WC run on B2 ScAg in Pm-3m finished: DOS near E_F (about ±0.4 eV) = 1.027 states/eV per atom
PBEsol run on hexagonal WGe in P-6m2 finished: in-plane ρλ product = 28.19 10⁻¹⁶ Ω m², (ρλ)_c = 14.39 10⁻¹⁶ Ω m²
PBEsol run on wurtzite ZnS, uniaxial [0001] strain of +0.8% finished: v_t (polycrystal) = 2.846 km/s, elastic-constant Debye temperature T_D = 353.6 K; vs measured: unstrained ZnS (sphalerite, F-43m): transverse speed of sound 2.56 km/s; unstrained ZnS (zinc blende, F-43m): Debye temperature 329 K (from elastic constants)
PBEsol run on trigonal ScCuS2 in P3m1 finished: V/N = 18 A^3/atom; vs measured: volume 18.40 Å³/atom (diffraction)
PBEsol run on tetragonal RhAgCu2 in P4/mmm finished: V/N = 13 A^3/atom
r2SCAN run on NaHF2 in R-3m finished: formation energy from the elements = -2.4 eV/atom; vs measured: formation enthalpy -920.5 kJ/mol (298.15 K, evaluated thermochemical table)
HSE06 run on tetragonal TiSiC2 in P-4m2 finished: theoretical energy band gap = 1.6 eV
rigid-ion Morse (force field) run on Cu2O in Pn-3m, +1.5% uniaxial strain along [001] finished: V/N = 13 A^3/atom; vs measured: unstrained Cu2O (Pn-3m): volume 12.97 Å³/atom (diffraction)
PBEsol on HSE06 bands+SOC run on zinc blende AlSb, uniaxial [001] strain of +3% finished: mean mobility of electrons over crystal directions at 300 K = 436.6 cm²/(V s), electron mobility μ_e in the loading direction at T = 300 K = 587.3 cm²/(V s), mean electron mobility transverse to the applied stress at 300 K = 361.3 cm²/(V s), one-third of the trace of the hole mobility tensor at 300 K = 1024 cm²/(V s), μ_p (∥ stress, 300 K) = 692.8 cm²/(V s), average hole mobility perpendicular to the stress at 300 K = 1189 cm²/(V s); vs measured: unstrained AlSb (ZnS type, F-43m): electron mobility 200 cm²/(V s); unstrained AlSb (cubic, F-43m): hole mobility 420 cm²/(V s) (300 K)
LDA run on tetragonal GaBAs2 in P-4m2, -3.6% strain along [110], no Poisson relaxation finished: theoretical energy band gap = 0.0 eV
PBEsol run on L12 Pt3In in Pm-3m, -0.5% biaxial strain in the (001) plane finished: V/N = 16 A^3/atom; vs measured: unstrained Pt3In (Pm-3m): volume 15.86 Å³/atom (diffraction)
PBEsol run on Cs3NaF4 in Pm-3m (remark: doubtful) finished: reciprocal of the direction-averaged inverse hole effective mass = 1.581 m_e
PBEsol run on cubic ordered CaTe0.75S0.25 in Pm-3m finished: theoretical energy band gap = 1.5 eV
PBEsol run on fcc Ca, under biaxial strain of +1% in the (111) plane (remark: doubtful) finished: ħω_p (directional average) = 4.033 eV, basal-plane Drude plasma energy ħω_p = 4.040 eV
B3LYP run on rhombohedral BaSiF6 in R-3m finished: theoretical energy band gap = 10.3 eV
PET-OMat-S (machine-learned potential) run on TaLuS2 in P-6m2 finished: formation energy from the elements = -1.0 eV/atom
PBE run on cubic Na4HI3 in Pm-3m finished: bulk modulus B_0 = 15 GPa
GW (G0W0 from PBE) run on trigonal In2AlP2As in P3m1 finished: theoretical energy band gap = 1.7 eV
PBEsol run on tetragonal LaOs2Si2 in I4/mmm, at the lattice parameters of LaCo2Si2 finished: mean distance to the closest neighbouring atom = 2.486 Å, average distance from the Os site to its 4 nearest neighbors = 2.348 Å
EAM (force field) run on tetragonal TiMoCu2 in P4mm (remark: doubtful: it relaxed to a cell whose proportions differ from the given one's by over 8%) finished: single-crystal elastic constant C44 = 80.80 GPa, Voigt-Reuss-Hill Poisson ratio ν_VRH = 0.304, longitudinal wave velocity of the polycrystalline aggregate = 5.133 km/s, v_t (polycrystal) = 2.725 km/s, elastic-constant Debye temperature T_D = 370.8 K
revPBE run on bcc Ta, 4.5 GPa finished: DOS near E_F (about ±0.2 eV) = 1.272 states/eV per atom, Fermi-surface average of v_F = 6.262 10⁵ m/s, ħω_p (directional average) = 9.251 eV, product of resistivity and electron mean free path, averaged over directions = 4.067 10⁻¹⁶ Ω m²; vs measured: Ta (Im-3m) at ambient pressure: plasma energy 6.2 eV
HSE06 run on antifluorite Li2S in Fm-3m, +3% shear strain between [110] and [001] finished: theoretical lowest direct band-gap energy E_dir = 5.386 eV
r2SCAN run on rhombohedral TaVMoC2 in R3m finished: bulk modulus B_0 = 280 GPa
r2SCAN run on AlB2-type HfB2 in P6/mmm finished: V/N = 10 A^3/atom; vs measured: volume 9.90 Å³/atom (diffraction)